PET-MAD-S 1.6 (machine-learned potential) predicts that KYCdN2 in P-4m2 has a compression modulus of 43 GPa.
CHGNet 0.3.0 (machine-learned potential) gives PdAg$_3$ in #187 a compression modulus of 99 GPa.
SevenNet-0 (machine-learned potential) predicts that Mg3CdZn2S6 in Pm has a compression modulus of 58 GPa.
rigid-ion Morse (force field) gives ordered Mg$_2$Sn$_{0.5}$Si$_{0.5}$O$_4$ in #12 a compression modulus of 147 GPa.
rigid-ion Morse (force field) predicts that Zr$_4$GeO$_{10}$ in #166 has a compression modulus of 295 GPa.
SevenNet-0 (machine-learned potential) gives Ni$_4$Mg$_3$Si$_3$ in #6 a compression modulus of 107 GPa.
PET-OMAD-S (machine-learned potential) gives HfNbSi$_4$ in #38 a compression modulus of 145 GPa.
PET-OMat-S (machine-learned potential) gives rock-salt indium mononitride (cell parameters taken from ZrN) a compression modulus of 215 GPa. As measured, unstrained InN (Fm-3m) has a bulk modulus of 170 GPa.